With GGA-PBE, we obtain for TiO₂ (titanium dioxide) (Pnma) a volume of 17.0 Å³/atom. In the lab, TiO2 (P42/mnm) shows a volume of 10.41 Å³/atom (diffraction). With GGA-PBEsol, we obtain for Sn₂SiGeO₈ (Immm) (under biaxial strain of -1.5% in the (001) plane) a volume of 10.1 Å³/atom. Calculations on CuIr (Pm3̄m) with GGA-PBEsol yield a density of states within about 0.2 eV of the Fermi level of 1.749 states/eV per atom, a mean Fermi velocity of 3.114 10⁵ m/s and an energy relative to the C2/m structure of -166.3 meV/atom. With GGA-PBE, we obtain for InN (indium nitride) a lowest optical phonon at the zone centre (negative if imaginary) of 83.84 cm⁻¹. Calculations on Mg3Hg3Se2Te4 (P3m1) with PET-MAD-S 1.6 (machine-learned potential) yield a bulk modulus of 41 GPa. With DFT-LDA, we obtain for Cu₂Ni (I4/mmm) a theoretical band gap of 0.00 eV. With GGA-PBEsol, we obtain for Al₂ScYN₄ (Fmmm) a volume of 10.7 Å³/atom. Calculations on HfTiSiN (R3m) with GGA-PBEsol yield a density of states within about 0.2 eV of the Fermi level of 0.549 states/eV per atom and a mean Fermi velocity of 4.706 10⁵ m/s. With PET-OMat-S (machine-learned potential), we obtain for Ga₄TeSeS₂ (Pm) a lowest optical phonon at the zone centre (negative if imaginary) of 47.88 cm⁻¹. With r2SCAN+rVV10, we obtain for RuCo3Si4 (R3) (+2% biaxial strain in the (0001) plane) a net magnetic moment of 0.27 μB/atom. Calculations on ordered Hf₀.₆Zr₀.₄O₂ (R3̄m) (under 16 GPa pressure) with LAK yield a theoretical band gap of 4.39 eV. Calculations on AgMn₆Ti₂O₁₃ (R3̄) with PBE+U yield a largest spin moment on one atom of 4.080 μB.